formula	symmetry	system	functional	result	experimental value
TiWMoAl	F-43m	-	PET-OMAD-S (machine-learned potential)	shear modulus (Hill average) 32.80 GPa; Young's modulus (Hill average) 93.10 GPa; elastic constant C11 203.3 GPa; elastic constant C12 186.3 GPa; elastic constant C44 73.59 GPa; Poisson's ratio (Hill average) 0.419	-
ZrGeC₂	P3m1	-	DFT-PBEsol	shear modulus (Hill average) 54.45 GPa; Young's modulus (Hill average) 145.8 GPa; elastic constant C11 256.3 GPa; elastic constant C12 93.25 GPa; elastic constant C13 113.2 GPa	-
NbVCN	P3m1	-	PET-MAD-S 1.6 (machine-learned potential)	shear modulus (Hill average) 171.9 GPa; Young's modulus (Hill average) 424.7 GPa; elastic constant C11 530.1 GPa; elastic constant C12 197.4 GPa; elastic constant C13 80.87 GPa; elastic constant C33 624.8 GPa	-
ScInYN3	P3m1	-	PET-OMAD-S (machine-learned potential)	shear modulus (Hill average) 97.90 GPa; Young's modulus (Hill average) 247.9 GPa; elastic constant C11 334.9 GPa; elastic constant C12 110.1 GPa; elastic constant C13 93.84 GPa; elastic constant C33 324.1 GPa	-
BN	F-43m	+3.6% uniaxial strain along [001]	DFT-PBEsol	shear modulus (Hill average) 370.0 GPa; Young's modulus (Hill average) 822.6 GPa; energy relative to the unstrained cell 16.96 meV/atom; uniaxial stress, positive in tension 26.09 GPa; Poisson's ratio (Hill average) 0.112	BN (cubic, F-43m): Poisson's ratio = 0.121 (298 K, isotropic aggregate average from single-crystal elastic constants); unstrained BN (cubic, F-43m): Young's modulus = 847 GPa; unstrained BN (zincblende, F-43m): shear modulus = 410 GPa (ceramic, resonance ultrasound spectroscopy with micromechanics correction)
cubic MgRbF₃	-	-	PET-OMAD-S (machine-learned potential)	shear modulus (Hill average) 44.36 GPa; Young's modulus (Hill average) 110.3 GPa; elastic constant C11 124.8 GPa; elastic constant C12 45.17 GPa; elastic constant C44 47.68 GPa; highest zone-centre vibration of the computed cell 457.4 cm⁻¹	-
ordered Sn₀.₂₅Si₀.₇₅	P3m1	-0.8% biaxial strain in the (0001) plane	DFT-PBEsol	shear modulus (Hill average) 40.75 GPa; Young's modulus (Hill average) 104.1 GPa; elastic constant C11 132.9 GPa; elastic constant C12 58.90 GPa; elastic constant C13 36.14 GPa; elastic constant C33 171.9 GPa	-
w-InN	-	+2.4% biaxial strain in the (0001) plane	DFT-PBEsol	shear modulus (Hill average) 54.22 GPa; Young's modulus (Hill average) 141.0 GPa; elastic constant C11 197.8 GPa; elastic constant C12 86.70 GPa; elastic constant C13 77.86 GPa; elastic constant C33 181.0 GPa	InN (P63mc): C11 = 225 GPa (film, grazing-incidence inelastic x-ray scattering), C13 = 108 GPa (film, grazing-incidence inelastic x-ray scattering), C33 = 265 GPa (film, grazing-incidence inelastic x-ray scattering); unstrained InN (P63mc): C12 = 104 GPa (298 K)